Q: What does DFT-LDA give for N₂Sr₂Zn (No. 139)?
A: The average volume per atom is 17.9 A^3/atom.
As measured, it has a volume of 19.24 Å³/atom (diffraction).

Task: estimate the rev-vdW-DF2 result for TiSi3C3Sn (P3m1).
Answer: average volume per atom 13.4 A^3/atom